compound & symmetry & case & functional & remark & result & experimental value \\
\hline
NiCu$_2$Al & No. 166 & - & DFT (PBEsol) & - & mean density of states in a window of roughly ±0.2 eV centred on E$_F$ 0.604 states/eV per atom; mean magnitude of the group velocity on the Fermi surface 4.374 10⁵ m/s & - \\
ordered Sn$_{0.5}$Si$_{1.5}$GeC & No. 38 & pressurized to 6 GPa & DFT-LDA & - & mean density of states in a window of roughly ±0.2 eV centred on E$_F$ 0.206 states/eV per atom & - \\
ordered Sn$_{0.5}$Ge$_{0.5}$ & No. 194 & - & DFT-LDA & - & mean density of states in a window of roughly ±0.2 eV centred on E$_F$ 0.515 states/eV per atom; mean magnitude of the group velocity on the Fermi surface 9.786 10⁵ m/s & - \\
InLiSe & No. 123 & - & DFT (PBE) & - & mean density of states in a window of roughly ±0.2 eV centred on E$_F$ 0.337 states/eV per atom; mean magnitude of the group velocity on the Fermi surface 7.167 10⁵ m/s & - \\
δ-tungsten mononitride & No. 187 & - & DFT-LDA & doubtful: the k-mesh, or the interpolation on it, may be too coarse & mean density of states in a window of roughly ±0.2 eV centred on E$_F$ 0.497 states/eV per atom & - \\
MoSn$_2$Te$_6$ & No. 148 & - & rev-vdW-DF2 & - & mean density of states in a window of roughly ±0.2 eV centred on E$_F$ 0.630 states/eV per atom & - \\
B$_2$NP & No. 166 & - & DFT-LDA & - & mean density of states in a window of roughly ±0.2 eV centred on E$_F$ 0.251 states/eV per atom; mean magnitude of the group velocity on the Fermi surface 9.883 10⁵ m/s & - \\
Co2Ni2GeSi3 & Pm & - & DFT (PBE) & - & mean density of states in a window of roughly ±0.2 eV centred on E$_F$ 0.341 states/eV per atom & - \\
TiVSi$_4$ & No. 22 & -2% biaxial strain parallel to (100) & DFT (PBE) & - & mean density of states in a window of roughly ±0.2 eV centred on E$_F$ 0.303 states/eV per atom; E$_{strained}$ − E$_{unstrained}$ 13.76 meV atom⁻¹; mean biaxial stress (tension positive) -8.788 GPa & - \\
ordered In$_{0.2}$Ga$_{0.8}$P$_{0.2}$Sb$_{0.8}$ & No. 160 & +1% biaxial strain parallel to (10-10) & vdW-DF-cx & - & mean density of states in a window of roughly ±0.2 eV centred on E$_F$ 0.066 states/eV per atom & - \\
CoFe & No. 65 & - & AM05 & - & mean density of states in a window of roughly ±0.2 eV centred on E$_F$ 0.961 states/eV per atom; mean magnitude of the group velocity on the Fermi surface 3.316 10⁵ m/s; spin polarization ratio near the Fermi energy -67.22 %; largest local magnetic moment (spin contribution) 2.554 Bohr magnetons & Fe0.5Co0.5 (alloy): ordered moment = 2.9 μB (for Fe, neutron diffraction) \\
face-centered cubic gold & - & - & DFT-LDA & - & mean density of states in a window of roughly ±0.2 eV centred on E$_F$ 0.280 states/eV per atom; mean magnitude of the group velocity on the Fermi surface 13.46 10⁵ m/s; G$_{Hill}$ 25.07 GPa; E$_{VRH}$ 72.13 GPa; elastic stiffness constant C$_{11}$ 213.5 GPa; elastic stiffness constant C$_{12}$ 186.1 GPa & shear modulus = 28.5 GPa (polycrystal, hard drawn), Young's modulus = 78 GPa (isotropic), C11 = 186 GPa (fcc), C12 = 159 GPa (fcc) \\
AgCo$_2$Al$_6$ & No. 123 & pressurized to 4 GPa & DFT-LDA & - & mean density of states in a window of roughly ±0.2 eV centred on E$_F$ 0.569 states/eV per atom & - \\
ordered Si$_{0.5}$Sn$_{0.5}$ & No. 225 & - & DFT (PBE) & - & mean density of states in a window of roughly ±0.2 eV centred on E$_F$ 0.521 states/eV per atom; mean magnitude of the group velocity on the Fermi surface 12.73 10⁵ m/s & - \\
SnSi4C3Ge2 & R3m & at 8 GPa & GFN1-xTB (tight binding) & - & mean density of states in a window of roughly ±0.2 eV centred on E$_F$ 0.136 states/eV per atom & - \\
MnFeCo$_3$Ni$_3$ & No. 115 & -3% (001) biaxial strain, out-of-plane dimension fixed & r2SCAN meta-GGA & - & mean density of states in a window of roughly ±0.2 eV centred on E$_F$ 0.617 states/eV per atom; spin polarization ratio near the Fermi energy -51.32 %; largest local magnetic moment (spin contribution) 3.495 Bohr magnetons; E$_{strained}$ − E$_{unstrained}$ 30.64 meV atom⁻¹; mean biaxial stress (tension positive) -15.62 GPa & - \\
ScTi$_3$C$_4$ & No. 65 & -1.5% biaxial strain parallel to (010) & TPSS & - & mean density of states in a window of roughly ±0.2 eV centred on E$_F$ 0.258 states/eV per atom & - \\
Mn$_3$Fe$_2$Ni$_5$ & No. 123 & - & DFT (PBE) & - & mean density of states in a window of roughly ±0.2 eV centred on E$_F$ 0.946 states/eV per atom; spin polarization ratio near the Fermi energy -64.07 %; largest local magnetic moment (spin contribution) 3.470 Bohr magnetons & - \\
NaPdGa$_6$ & No. 123 & - & DFT (PBE) & - & mean density of states in a window of roughly ±0.2 eV centred on E$_F$ 0.326 states/eV per atom & - \\
Pb2SrHfO6 & Fm-3m & on the lattice of Pb2SrIrO6 & revPBE & - & mean density of states in a window of roughly ±0.2 eV centred on E$_F$ 1.264 states/eV per atom & - \\
ZnGeNAs & No. 156 & pressurized to 2.5 GPa & DFT (PBEsol) & - & mean density of states in a window of roughly ±0.2 eV centred on E$_F$ 0.502 states/eV per atom & - \\
EuH2 & Fm-3m & - & DFT (PBEsol) & doubtful & mean density of states in a window of roughly ±0.2 eV centred on E$_F$ 0.981 states/eV per atom; spin polarization ratio near the Fermi energy 90.47 % & - \\
Ba$_3$Hf$_3$Al$_2$N$_2$ & No. 115 & - & DFT (PBEsol) & - & mean density of states in a window of roughly ±0.2 eV centred on E$_F$ 0.672 states/eV per atom & - \\
La$_2$CoTiO$_6$ & No. 225 & - & r2SCAN meta-GGA & not the ground state & mean density of states in a window of roughly ±0.2 eV centred on E$_F$ 0.476 states/eV per atom; spin polarization ratio near the Fermi energy -100 %; largest local magnetic moment (spin contribution) 2.664 Bohr magnetons & La2CoTiO6 (P21/c): ordered moment = 2.88 μB (for Co, 1.5 K, neutron powder diffraction) \\
ordered W$_{0.5}$Mo$_{0.5}$N & No. 194 & +0.8% biaxial strain parallel to (0001) & rSCAN & - & mean density of states in a window of roughly ±0.2 eV centred on E$_F$ 0.342 states/eV per atom & - \\
CuO & P42/mmc & +1% biaxial strain in the (001) plane & DFT-LDA & - & mean density of states in a window of roughly ±0.2 eV centred on E$_F$ 0.532 states/eV per atom; mean magnitude of the group velocity on the Fermi surface 3.105 10⁵ m/s; E$_{strained}$ − E$_{unstrained}$ 1.393 meV atom⁻¹; mean biaxial stress (tension positive) 2.086 GPa & - \\
Hf$_2$Zr$_2$C$_3$N & No. 160 & uniaxial [0001] strain of +3% & LDA (VWN) & - & mean density of states in a window of roughly ±0.2 eV centred on E$_F$ 0.177 states/eV per atom & - \\
TaCoAl2 & I4/mmm & - & DFT-LDA & not the ground state & mean density of states in a window of roughly ±0.2 eV centred on E$_F$ 1.089 states/eV per atom; mean magnitude of the group velocity on the Fermi surface 2.602 10⁵ m/s; spin polarization ratio near the Fermi energy -4.59 %; largest local magnetic moment (spin contribution) 0.093 Bohr magnetons & - \\
Cr$_3$Ga & No. 223 & - & DFT (PBEsol) & - & mean density of states in a window of roughly ±0.2 eV centred on E$_F$ 0.656 states/eV per atom & - \\
ordered Zr$_{0.5}$Hf$_{0.5}$Si & No. 11 & - & PBE+rVV10L & - & mean density of states in a window of roughly ±0.2 eV centred on E$_F$ 0.238 states/eV per atom & - \\
AsTe & No. 225 & ε = +2.4% along [111], all other strain components zero & DFT (PBEsol) & doubtful & mean density of states in a window of roughly ±0.2 eV centred on E$_F$ 0.557 states/eV per atom; mean magnitude of the group velocity on the Fermi surface 14.53 10⁵ m/s & - \\
Tl$_3$Mg & No. 194 & uniaxial [11-20] strain of -3% & r2SCAN meta-GGA & doubtful & mean density of states in a window of roughly ±0.2 eV centred on E$_F$ 0.441 states/eV per atom & - \\